Calculated properties

In experiments on LiIrIn2 (Fm-3m), the volume is 16.88 Å³/atom (diffraction). LDA+SOC gives LiIrIn2 (space group Fm-3m, no. 225) a volume of 16 Å³ per atom.

When IrO2 (P42/mnm) is measured, the volume is 10.68 Å³/atom (diffraction). DFT-r2SCAN predicts that fluorite iridium oxide (space group Fm-3m, no. 225) has a volume of 10 Å³ per atom.